Formula & Symmetry & System & Functional & Result & observed \\
\hline
FeMoHf$_2$ & Fm$\bar{3}$m & - & r2SCAN-L & N(E) within ~0.2 eV of E$_F$ 1.315 states/eV per atom & - \\
AuInSb$_2$ & P3m1 & - & HSE06 & theoretical bandgap 0.00 eV & - \\
LiAgCu & Imm2 & - & SevenNet-l3i5 (machine-learned potential) & heat of formation -0.08 eV/atom & - \\
Sr2SbBr & I41/amd & - & optB88-vdW & harmonic average of the effective mass of holes over crystal directions 0.411 m_e; shear modulus (VRH average) 18.21 GPa; Young's modulus (Voigt–Reuss–Hill average) 44.96 GPa; elastic constant C$_{11}$ 77.78 GPa; elastic constant C$_{12}$ 11.07 GPa; elastic constant C$_{13}$ 10.26 GPa & - \\
Ga2PSb & R3m & -1.2% uniaxial strain along [0001] & r2SCAN+SOC & N(E) within ~0.2 eV of E$_F$ 0.017 states/eV per atom & - \\
BiGa$_2$SbSe$_4$Te$_2$ & Cm & - & r2SCAN+D3(BJ) & mean distance between the gallium site and the 6 closest atoms 2.749 Å & - \\
In$_3$Ni$_2$ & P$\bar{3}$m1 & - & HSE06 & heat of formation -0.26 eV/atom & formation enthalpy -104 kJ/mol (at 298 K) \\
Co3PtN & Pm-3m & +1% biaxial strain in the (001) plane & LDA & N(E) within ~0.2 eV of E$_F$ 1.069 states/eV per atom; spin polarization near the Fermi level -70.40 %; maximum site-projected spin moment 1.493 μ_B & - \\
B$_4$P$_2$AsSb & P$\bar{4}$m2 & - & HSE06 & theoretical bandgap 1.32 eV & - \\
TaTiB$_2$ & Amm2 & - & LDA & N(E) within ~0.2 eV of E$_F$ 0.390 states/eV per atom; mean carrier speed at the Fermi energy 4.538 10⁵ m/s & - \\
ordered Mg$_{0.5}$Cd$_{0.5}$O & I$\bar{4}$2d & P = 12 GPa & GW (G0W0 from r2SCAN) & theoretical minimum vertical band gap 3.155 eV & - \\
PbIn$_2$ZnCl$_6$ & R3 & - & PET-MAD-S 1.6 (machine-learned potential) & heat of formation -1.17 eV/atom & - \\